| Crystal | Space group | Case | lab value | Method | Remark | Volume in RPBE [Å³ per atom] | Formation energy in RPBE [eV per atom] |
|---|---|---|---|---|---|---|---|
| Ba2Pd2In | C2/c | compare: mixture | - | RPBE | - | 30.27 | -0.587 |
| Dy6Ni16Si7 | Fm-3m | compare: mixture | - | RPBE | 4f levels left out | 14.43 | -0.648 |
| Re3As7 | Im-3m, #229 | compare: mixture | volume = 16.55 Å³/atom (diffraction), formation enthalpy = -95.395 kJ/mol (single crystal, 298.15 K) | RPBE | - | 17.59 | 0.021 |
| BeCaO2 | I-42d, #122 | compare: mixture | - | RPBE | - | 10.82 | -2.488 |
| hexagonal Ni2In | P63/mmc | compare: mixture | volume = 12.97 Å³/atom (diffraction) | RPBE | - | 14.59 | -0.001 |
| InCdAgS3 | P1, #1 | compare: mixture | - | RPBE | - | 26.63 | -0.483 |
| Cd2Ni7B7 | Cmcm, #63 | compare: mixture | - | RPBE | - | 10.03 | -0.167 |
| IrLaSb | Pnma, #62 | compare: mixture | - | RPBE | - | 24.06 | -0.853 |
| Sn2Zr3C2 | P-3m1, #164 | compare: mixture | - | RPBE | - | 18.35 | -0.655 |
| C54 TiGe2 | Fddd | compare: elements | volume = 15.97 Å³/atom (diffraction) | RPBE | - | 16.56 | -0.379 |
| Si2CN4 | Aea2, #41 | compare: mixture | - | RPBE | - | 13.79 | -0.510 |
| scandium aluminate perovskite | - | compare: mixture | volume = 9.30 Å³/atom (diffraction) | RPBE | - | 9.78 | -3.028 |
| BaNiP | Pnma | compare: structure | - | RPBE | - | 24.05 | -0.812 |
| NbPS | Immm, #71 | compare: mixture | volume = 16.08 Å³/atom (diffraction) | RPBE | - | 16.68 | -0.753 |
| YIr2Si2 | P4/nmm | compare: structure | volume = 16.12 Å³/atom (293 K, diffraction) | RPBE | - | 17.08 | -1.041 |
| In2BaTe4 | Cccm, #66 | compare: elements | - | RPBE | - | 42.23 | -0.810 |